First-principles data

Calculations on GeSc2Se2Te2 in R3m, No. 160 (+2% (0001) biaxial strain) with DFT-LDA yield a density of states within about 0.2 eV of the Fermi energy of 0.244 states/eV per atom.

With DFT (PBEsol), we obtain for Fe2PtNi in Pmmm, No. 47 a V/N of 12 Å³/atom.

With vdW-DF-cx, we obtain for MgZnO2 in P3m1, No. 156 (1.5 GPa) a V/N of 12 Å³/atom.

Calculations on RhCu2Al2 in R3m with DFT (PBEsol) yield a density of 7.100 g cm⁻³, a nearest-neighbor distance averaged over all atoms of 2.542 Å, a unit-cell edge length a of 2.749 Å, a c-axis length of 30.45 Å and an average distance from the Rh site to its 12 nearest neighbors of 2.664 Å.

Calculations on cubic BaRuO3 with DFT (PBEsol) (remark: doubtful) yield a largest atomic spin magnetic moment of 1.119 μB.

Calculations on Ni2GeSi in Pmm2, No. 25 with MACE-MPA-0 (machine-learned potential) (remark: doubtful) yield a formation energy per atom of -0.3 eV per atom.

Calculations on AuScAg2 in Fm-3m, No. 225 (in the unit cell of AuScZn2) with r2SCAN meta-GGA yield a density of states within about 0.2 eV of the Fermi energy of 0.556 states/eV per atom and a Fermi velocity averaged over the Fermi surface of 6.046 10⁵ m/s.

With DFT (PBE), we obtain for HfWSe5 in I4mm, No. 107 a density of 4.417 g cm⁻³, a nearest-neighbor distance averaged over all atoms of 2.420 Å, a unit-cell edge length a of 6.843 Å, a c-axis length of 12.16 Å and an average distance from the Se site to its 2 nearest neighbors of 2.482 Å.

Calculations on InGa2AlAs4 in Pm, No. 6 with DFT (PBEsol) yield an average distance from the As site to its 4 nearest neighbors of 2.501 Å.

With PBE+D3(BJ), we obtain for γ-In2S3 in P-3m1, No. 164 (+2% (0001) biaxial strain) a min. optical phonon freq. at Γ (imag. as negative) of -104.0 cm⁻¹.

Calculations on HfMoSi4 in Cmme, No. 67 (in the unit cell of WMoSi4) with r2SCAN meta-GGA yield a nearest-neighbor distance averaged over all atoms of 2.524 Å and an average distance from the Hf site to its 10 nearest neighbors of 2.654 Å.

With PBE+D3(BJ), we obtain for MgI2O6 in P3 (+0.8% biaxial strain in the (0001) plane) an energy relative to the unstrained structure of 0.543 meV/atom and a mean biaxial stress (tension positive) of 0.915 GPa.

Calculations on CoCu in P63/mmc (+0.5% biaxial strain in the (0001) plane) with AM05 yield a total magnetic moment per atom of 0.8 μ_B/atom.

Calculations on ZnPdO2 in Pmna, No. 53 with HSE06@PBE yield a theoretical direct gap Eg,dir of 2.831 eV.

Calculations on B1 AgCl (uniaxial [110] strain of -0.75%) with DFT (PBEsol) yield a density of 5.902 g cm⁻³, a nearest-neighbor distance averaged over all atoms of 2.720 Å, a shortest Cl–neighbor distance in the first coordination shell of 2.720 Å, a longest Cl bond length in the first coordination shell of 2.726 Å and an average transverse strain of 0.336 %. In the lab, unstrained AgCl (halite type, Fm-3m) shows a density of 5.55 g/cm³ (X-ray density).

Calculations on Mg6CdZnO8 in P4/mmm, No. 123 (+0.75% (001) biaxial strain) with HSE06@PBE yield a theoretical direct gap Eg,dir of 4.406 eV.

With MACE-MPA-0+D3(BJ) (machine-learned potential), we obtain for NaYSe2 in R-3m, No. 166 a formation energy per atom of -1.8 eV per atom.

With DFT (PBEsol), we obtain for TaNbO5 in Pmn21, No. 31 an average electron effective mass of 0.54 mₑ.

Calculations on MnVNP in Cc (+1.6% biaxial strain in the (001) plane) with rev-vdW-DF2 (remark: doubtful: the average over energy may be far from the value at the Fermi level itself, and can even change the other way) yield a density of states within about 0.4 eV of the Fermi energy of 0.806 states/eV per atom.

Calculations on Al2PAs in P-4m2, No. 115 with DFT (PBE) (remark: without LO-TO splitting) yield an ω_max(Γ) of 404 cm⁻¹.

With r2SCAN+D3(BJ), we obtain for InGaSe2Te in R3m, No. 160 (remark: doubtful) a density of states within about 0.2 eV of the Fermi energy of 0.187 states/eV per atom.

Calculations on Al2TaPO8 in P2, No. 3 with DFT (PBE) yield a formation energy per atom of -2.5 eV per atom.

Calculations on ilmenite-type NaNbO3 with WC (remark: doubtful: it includes the strain energy of another functional's geometry) yield a formation energy per atom of -2.6 eV per atom. In experiments on NaNbO3 (orthorhombic perovskite, Pbcm), the formation enthalpy is -1299 kJ/mol (powder, 298 K, oxide melt solution calorimetry with thermochemical cycle).

With DFT (PBEsol), we obtain for Ca2In2O5 in Ima2 a unit-cell edge length a of 14.97 Å, a b lattice parameter of 5.872 Å, a c-axis length of 5.747 Å, a density of 5.124 g cm⁻³, a nearest-neighbor distance averaged over all atoms of 2.121 Å and a min. NN distance for In of 2.033 Å.

Calculations on FeB-type TiSi ([001] axis strained by +1.5%, remaining dimensions unchanged) with DFT (PBE) yield a density of states within about 0.2 eV of the Fermi energy of 0.330 states/eV per atom, an energy relative to the unstrained structure of 2.905 meV/atom and a uniaxial stress σ (positive in tension) of 4.348 GPa.

With DFT-LDA, we obtain for AgCd in Pm-3m, No. 221 a V/N of 17 Å³/atom. In the lab, it shows a volume of 18.46 Å³/atom (diffraction).

With PET-OMat-S (machine-learned potential), we obtain for InGaAlAs3 in P3m1, No. 156 a G_VRH of 32.17 GPa, an E_Hill of 81.18 GPa, a C11 of 104.4 GPa, a C12 of 34.56 GPa, a C13 of 29.69 GPa and a C33 of 114.5 GPa.

With DFT-LDA, we obtain for Mo3ReS8 in P-6m2, No. 187 a density of states within about 0.4 eV of the Fermi energy of 0.254 states/eV per atom.

With DFT (PBE), we obtain for BaSrTi2O6 in P4/mmm, No. 123 (remark: doubtful: it includes the strain energy of another functional's geometry) a total-energy difference E − E(ordered Amm2) of 6.687 meV/atom.

With DFT (PBE), we obtain for Ba3HfSn2O9 in P-3m1, No. 164 an average electron effective mass of 0.30 mₑ.

With SevenNet-l3i5 (machine-learned potential), we obtain for Bi-I (6 GPa) a min. optical phonon freq. at Γ (imag. as negative) of 52.66 cm⁻¹.

Calculations on Sb2TlP3 in P-6m2 with MACE-MPA-0 (machine-learned potential) yield a min. optical phonon freq. at Γ (imag. as negative) of 20.71 cm⁻¹.